Computed values

crystal, symmetry, case, theory, remark, result, expt.
trigonal TiSTe, "P-3m1, trigonal", -, DFT (LDA), -, electronic DOS in a window of about ±0.2 eV centered on the Fermi energy 0.627 states/eV per atom, -
Na2MoO4, Cmcm, on the lattice of Na2CrO4, DFT-r2SCAN, without LO-TO splitting, top zone-centre optical mode 951 cm-1, "unstrained Na2MoO4 (cubic spinel, Fd-3m): highest zone-centre phonon = 888 cm⁻¹ (powder, 300 K, Raman spectroscopy)"